compound & space group & case & theory & remark & result & experiment \\
\hline
cubic C3 N1 Sc4 & Pm3̄m, #221 & - & GGA-PBE & - & formation energy per atom -0.61 eV/atom & - \\
monoclinic Mo1 Re1 S4 & Cm, #8 & two-dimensional crystal, 3-layer & PBE+D3(BJ) & - & E_vac − EF 4.42 eV & - \\
SiGe & Imm2 & (010) surface, 3.9 Å film, hydrogen-capped & HSE06@PBE & - & electron affinity (EA) 2.60 eV & - \\
trigonal Cd6 S1 Se1 Te4 & P3, #143 & - & PBE+D3(BJ) & - & bulk elastic modulus 45 GPa & - \\
rutile titanium dioxide(1 0 0) & - & 6.9 Å slab & PBE+U & - & valence band maximum below the vacuum level 7.77 eV & TiO2 (P42/mnm): ionisation energy = 8.2 eV ((110) face) \\
trigonal Al3 As5 Ga3 Sb1 & P3m1, #156 & As-site P (site 3 of 5), substitution level 1/15 & PET-OMat-S (machine-learned potential) & - & energy of substitution -0.12 eV & - \\
orthorhombic Cd1 S2 Se2 Zn3 & Cmm2, #35 & - & GGA-PBEsol & doubtful & static dielectric constant κ 10.1 & - \\
trigonal Pt2 S1 Se1 Te2(112̄0) & P3m1, #156 & 5.8 Å slab & GGA-PBEsol & doubtful & mean density of states in a window of roughly ±0.2 eV centred on EF 0.313 states/eV per atom & - \\
α-arsenic tritelluride & C2/m, #12 & two-dimensional crystal, 2-layer & SevenNet-l3i5+D3(BJ) (machine-learned potential) & - & energy of cleavage 0.46 J m⁻² & - \\
trigonal Cd1 S2 Zn1 & P3m1, #156 & - & r2SCAN+D3(BJ) & - & calculated widest gap in the density of states around EF 1.911 eV; calculated energy of the lowest unoccupied state relative to the highest occupied state 1.911 eV & - \\
Al3GaO6 & R3 & neutral Al vacancy (site 1 of 3), 40-atom cell & DFT-LDA & - & total magnetic moment per cell 3 μB; maximum local spin moment 0.431 μB & - \\
ScInN2 & C2/m & (010) surface, 8.1 Å film & HSE & - & calculated smallest direct gap 0.628 eV & - \\
beta-FeB & Pnma & neutral Fe vacancy, 32-atom cell & GGA-PBE & - & mean density of states in a window of roughly ±0.4 eV centred on EF 0.729 states/eV per atom; spin polarization near the Fermi level -54.87 %; total magnetic moment per cell 16.78 μB; maximum local spin moment 1.502 μB & - \\
Ru4CoNiAl6 & Cmmm & (010) surface, 12.4 Å film & r²SCAN & - & mean density of states in a window of roughly ±0.2 eV centred on EF 0.514 states/eV per atom; spin polarization near the Fermi level -14.23 %; maximum local spin moment 0.932 μB & - \\
orthorhombic Ge1 Pd2 Si1 & Pmn2₁, #31 & Ge-site Sb, -3% biaxial strain in the (010) plane (indexed on the ordered cell), 25% Sb doping & GGA-PBEsol & - & a 3.330 Å; cell length b 6.139 Å; lattice constant c 5.986 Å; avg. dopant–NN distance (8 neighbors) 2.769 Å; change in average atomic volume 3.213 % & - \\
Ta3CN2 & Cm & Bi substituting for Ta (6-fold site), 1 in 18 & DFT-LDA & - & mean density of states in a window of roughly ±0.4 eV centred on EF 0.271 states/eV per atom & - \\
InGaSeTe & R3m & sheet, 4 layers & SCAN & doubtful & electron affinity (EA) 5.19 eV & - \\
InCu3O2 & R-3m & - & MACE-MPA-0 (machine-learned potential) & - & V/N 16.0 Å³/atom & - \\
rhombohedral cadmium hafnate & R3c, #161 & - & SevenNet-l3i5 (machine-learned potential) & - & V/N 13.1 Å³/atom & - \\
tetragonal Ge1 Mo1 Si1(1 0 0) & I4mm, #107 & 11.5 Å slab & GGA-PBEsol & - & mean density of states in a window of roughly ±0.2 eV centred on EF 0.602 states/eV per atom & - \\
tetragonal iron & I4/mmm, #139 & neutral H interstitial, supercell size: 32 atoms & GGA-PBE & doubtful: the result may have an error that comes from the set-up or the analysis & mean density of states in a window of roughly ±0.4 eV centred on EF 1.253 states/eV per atom & - \\
rhombohedral Na2 Nb1 O6 Ta1(112̄0) & R3̄, #148 & 5.5 Å slab & GGA-PBE & - & surface energy γ 0.69 J m⁻² & - \\
1T-tantalum disulfide & - & - & PBE+D3(BJ) & - & mean density of states in a window of roughly ±0.4 eV centred on EF 0.437 states/eV per atom & - \\
monoclinic Ga1 In2 Sb3 & Pm, #6 & Sb-site Ge (site 2 of 6), substitution level 1/12 & PET-OMAD-S (machine-learned potential) & - & energy of substitution 0.62 eV & - \\